Simulation summary

PBE+D3(BJ) gives InAlO3 (R3c) a calculated minimum direct band gap of 2.253 eV. DFT-LDA predicts that Ni₃Cs₂P₂I₂ (Fmm2) (+1% equibiaxial strain in (100), other strain components zero) has a calculated minimum direct band gap of 1.272 eV. SCAN predicts that PbFCl (P63/mmc) has a calculated minimum direct band gap of 3.747 eV. Experimentally, PbFCl (P4/nmm) has an optical gap of 4.59 eV (single crystal, transmission edge). GFN1-xTB (tight binding) predicts that GeSi₂N₄ (R3m) ([0001] axis strained by +3%, remaining dimensions unchanged) has a calculated minimum direct band gap of 2.429 eV. r2SCAN meta-GGA predicts that InGa2AlSb4 (R3m) has a calculated minimum direct band gap of 0.265 eV. PBE+D3 predicts that cadmium(II) chloride (R3̄m) (biaxially strained by +1% in the (0001) plane) has a calculated minimum direct band gap of 3.465 eV. Experimentally, unstrained CdCl2 (R-3m) has a band gap of 6.4 eV (single crystal, near-normal-incidence reflectance). HSE06 hybrid DFT gives YPO4 (I41/amd) (on the lattice of ScPO4) a calculated minimum direct band gap of 8.883 eV. In the lab, unstrained YPO4 (I41/amd) shows an optical gap of 8.55 eV (powder, 7 K, exciton peak in VUV luminescence excitation spectrum). GW (G0W0 from PBE) gives Y2O3 (P6/mmm) a calculated minimum direct band gap of 3.758 eV. In experiments on Y2O3 (Ia-3), the band gap is 5.6 eV (approximate value). HSE06@PBE gives SnHfPb₂O₆ (Pmm2) (biaxially strained by +2.4% in the (001) plane) a calculated minimum direct band gap of 3.552 eV. HSE06@PBE gives Cd6Te5Se (P31m) (+0.8% biaxial strain in the (0001) plane) a calculated minimum direct band gap of 1.208 eV. HSE06@PBE predicts that ordered ZnSe₀.₂Te₀.₈ (Imm2) has a calculated minimum direct band gap of 1.877 eV. GW (G0W0 from LDA) gives SnPtS4 (P3m1) (remark: doubtful: the k-points may have missed a band edge, or a crossing of bands) a calculated minimum direct band gap of 2.100 eV.